Calculated properties

## alpha-Li2O
HSE06@PBE results
calculated minimum direct band gap: 7.096 eV

## TiSiO4 (space group No. 164), under an applied pressure of 2 GPa
r²SCAN results
volume per atom: 19.8 Å^3/atom

## β-InSe
r2SCAN+D3(BJ)-ATM results
remark: without LO-TO splitting
highest optical phonon frequency at Γ: 228 cm^-1
lab value: highest zone-centre phonon = 226.7 cm⁻¹ (single crystal, Raman)

## Ag3CuSn4 (space group No. 164)
PET-OMat-S (machine-learned potential) results
volume per atom: 23.0 Å^3/atom

## hexagonal-diamond Ge, [11-20] axis strained uniaxially by +1%
GGA-PBE results
average transverse strain: -0.175 %

## AlB3N4 (space group Pm)
rev-vdW-DF2 results
remark: doubtful
hole effective mass (harmonic mean over directions): 0.961 m₀

## Mg3MnZn2O6 (space group P3m1), P3m1 order with 12% unlike pairs
r²SCAN results
volume per atom: 12.1 Å^3/atom

## Ru4Ge3Si (space group No. 146), under biaxial strain of -1.5% in the (0001) plane, other dimensions fixed
GGA-PBE results
strain energy: 9.560 meV per atom
mean biaxial stress (tension positive): -7.157 GPa